| Compound | Space group | System | Functional | Cell volume per atom [Å3/atom] | measured |
|---|---|---|---|---|---|
| hexagonal Ba1 O3 Pd1 | P6_3mc | -1.2% axial strain in the [11-20] direction | r²SCAN+D3(BJ)-ATM+SOC | 14.8 | - |
| A15 Nb3Au | - | (110) in-plane biaxial strain of -0.5% | DFT (r2SCAN) | 17.7 | unstrained Nb3Au (Pm-3n): volume 17.56 Å³/atom (diffraction) |
| tetragonal Cd1 La1 Y4 | P4/mmm | - | SevenNet-0 (machine-learned potential) | 31.5 | - |
| rhombohedral Cd2 S1 Se4 Zn3 | R3m | - | DFT (r2SCAN) | 24.4 | - |
| Cu3Ge | Pm-3m | - | WC | 12.2 | - |
| Mg3ZnO4 | C2/m | - | PET-OMAD-S (machine-learned potential) | 9.5 | - |
| trigonal I6 Li1 Rb1 Te1 | P312 | - | PET-MAD-S 1.6 (machine-learned potential) | 46.9 | - |
| tetragonal Hf1 Ru1 Ti2 | P4/mmm | - | DFT (PBEsol) | 16.4 | - |